Calculations on K2LiOs2O6 (R-3, #148) ([0001] axis strained uniaxially by -1.6%) with DFT (PBE) yield a mean atomic volume of 14.1 Å^3/atom.

Calculations on TiHf3C3N (R3m, #160) (+1% (0001) biaxial strain, out-of-plane dimension fixed) with DFT (PBEsol) yield an average distance from each atom to its closest neighbor of 2.249 Å, a shortest bond length from N to its first coordination sphere of 2.258 Å and a distance from nitrogen to the furthest atom in its first coordination sphere of 2.270 Å.

Calculations on Bi2FeAlO6 (R-3) (+1% biaxial strain in the (0001) plane) with DFT (PBE) yield an out-of-plane strain normal to (0001) of -0.460 %.

With SevenNet-0+D3(BJ) (machine-learned potential), we obtain for Ga8P5As3 (Pm) a mean atomic volume of 21.1 Å^3/atom.

With MACE-MPA-0 (machine-learned potential), we obtain for Pb2SnTiO6 (Pmm2, #25) a bulk modulus K of 73 GPa.

Calculations on tetragonal PbTiO3 (ε_biax = +1.2% in the (100) plane) with MS2 (remark: doubtful: it includes the strain energy of another functional's geometry) yield a ΔE vs. the undeformed cell of 0.864 meV/atom.

With DFT (PBEsol), we obtain for Fe3Ni2 (P4/mmm) (-1% biaxial strain in the (001) plane) a net magnetization of 1.66 μB/atom. In the lab, unstrained Fe0.6Ni0.4 (alloy, Fm-3m) shows a saturation moment per atom of 1.78 μB (magnetisation).

Calculations on TiCoSi (P-62m, #189) ([0001] axis strained uniaxially by +1.5%) with DFT (PBEsol) yield an electronic density of states near the Fermi level (within about 0.2 eV) of 0.679 states/eV per atom, a ΔE vs. the undeformed cell of 1.615 meV/atom and a stress along the uniaxial loading direction (positive for tension) of 3.319 GPa.

With r2SCAN meta-GGA, we obtain for TiSnS2Se2 (P3m1) an average electron effective mass of 0.69 m0.

Calculations on In2AlAs3 (Cc) with DFT (PBE) yield a ρ of 4.872 g/cm^3, an average distance from each atom to its closest neighbor of 2.546 Å, a lattice parameter a of 7.376 Å, a lattice parameter b of 12.79 Å, a cell parameter along the c axis of 7.371 Å and a conventional unit cell angle β of 109.3 °.

Calculations on VSnTe4 (P3m1) (spins ferromagnetic) with PBE+D3(BJ) yield an electronic density of states near the Fermi level (within about 0.4 eV) of 0.753 states/eV per atom, a spin polarization near EF of 45.60 % and a maximum local spin moment of 1.612 μB.

With r2SCAN meta-GGA, we obtain for InGaTeSe (P2/m, #10) ([001] axis strained uniaxially by -1.6%) an electronic density of states near the Fermi level (within about 0.4 eV) of 0.349 states/eV per atom, a ΔE vs. the undeformed cell of 0.967 meV/atom and a stress along the uniaxial loading direction (positive for tension) of -0.655 GPa.

With PET-OMat-S (machine-learned potential), we obtain for Mn6CuAlC2 (P4/mmm) a mean atomic volume of 11.1 Å^3/atom.

Calculations on Cd3Al2Ge3C2 (P-6m2, #187) (P = 3 GPa) with DFT-LDA yield an electronic density of states near the Fermi level (within about 0.2 eV) of 0.417 states/eV per atom.

Calculations on Sr3P4 (Fdd2, #43) (+4.5% [001] uniaxial strain, lateral dimensions fixed) with DFT (PBEsol) yield an average distance from each atom to its closest neighbor of 2.588 Å, a shortest bond length from P to its first coordination sphere of 2.243 Å and a distance from phosphorus to the furthest atom in its first coordination sphere of 2.300 Å.

Calculations on cubic perovskite SrTiO3 ([001] axis strained uniaxially by -0.5%) with AM05 yield a calculated VBM–CBM gap of 1.79 eV. Experiment gives unstrained SrTiO3 (perovskite, Pm-3m) a band gap of 3.25 eV (ellipsometry).

With DFT (PBEsol), we obtain for zinc-blende InAs (F-43m, #216) (ε_biax = -4.5% in the (001) plane) a mean atomic volume of 27.0 Å^3/atom. In the lab, unstrained InAs (F-43m) shows a volume of 27.79 Å³/atom (diffraction).

Calculations on SnSi4 (R3m, #160) (ε_biax = +2.4% in the (0001) plane) with optB86b-vdW (remark: doubtful: the gap is so narrow that the bands may be crossed or inverted) yield a calculated smallest direct gap of 0.101 eV.

Calculations on Ge3SiO8 (C2, #5) with HSE06@PBE yield a calculated VBM–CBM gap of 5.49 eV.

Calculations on BaSrTi2O6 (P4/mmm, #123) with DFT (PBEsol) yield a calculated VBM–CBM gap of 1.74 eV. In the lab, Ba0.5Sr0.5TiO3 (alloy, Pm-3m) shows an optical gap of 3.96 eV (film).

With GFN1-xTB (tight binding), we obtain for In3GaP4 (P-4m2) (-0.8% biaxial strain in the (001) plane) a mean atomic volume of 25.1 Å^3/atom.

With rev-vdW-DF2, we obtain for TaNb4CN4 (Amm2, #38) (P = 12 GPa) a mean atomic volume of 10.7 Å^3/atom.

With DFT (PBEsol), we obtain for Ca2AgSn (Amm2, #38) (ε_biax = +2.4% in the (100) plane) a distance from tin to the furthest atom in its first coordination sphere of 3.355 Å and an out-of-plane strain normal to (100) of -1.341 %.

Calculations on 2H-SnS2 (ε_biax = -2.4% in the (0001) plane) with revPBE+D3(BJ) yield a ΔE vs. the undeformed cell of 12.19 meV/atom and a mean in-plane stress σ∥ (positive = tensile) of -3.942 GPa.

Calculations on cubic BaZrO3 (ε_biax = +0.8% in the (110) plane) with GW (G0W0 from PBE) yield a calculated VBM–CBM gap of 4.41 eV. Experiment gives unstrained BaZrO3 (cubic perovskite, Pm-3m) a band gap of 4.8 eV (powder, UV-visible spectroscopy).

Calculations on In2Te2S (R3m, #160) with PBE+D3(BJ) yield an enthalpy of formation of -0.33 eV atom⁻¹.

With RPBE, we obtain for Pb4Ge2Se4TeS (Amm2, #38) (lattice fixed to that of Pb4Sn2Se4TeS) a mh* (harmonic average over directions) of 0.251 m0.

Calculations on Hg2Bi (P6/mmm) with PET-OMAD-S (machine-learned potential) (remark: doubtful: it relaxed to a cell whose proportions differ from the given one's by over 8%) yield a lowest zone-centre optic mode frequency (negative when imaginary) of -31.72 cm⁻¹.

Calculations on Ag3Cu3Sn2 (Pmm2) (-3% biaxial strain in the (001) plane, other dimensions held) with DFT (PBEsol) yield an average distance from each atom to its closest neighbor of 2.686 Å, a shortest bond length from Ag to its first coordination sphere of 2.679 Å and a distance from silver to the furthest atom in its first coordination sphere of 2.985 Å.

Calculations on Ag9CuIn2Sn4 (Cm, #8) with DFT (PBEsol) yield a mean atomic volume of 19.0 Å^3/atom.

With DFT (PBE), we obtain for KLiHI (P4mm, #99) a lattice parameter a of 4.027 Å, a cell parameter along the c axis of 6.972 Å, a ρ of 2.555 g/cm^3, an average distance from each atom to its closest neighbor of 2.403 Å, a shortest bond length from K to its first coordination sphere of 2.922 Å and a distance from potassium to the furthest atom in its first coordination sphere of 2.922 Å.

With DFT (PBE), we obtain for BaSrHf2O6 (Pmm2, #25) a mean atomic volume of 14.6 Å^3/atom.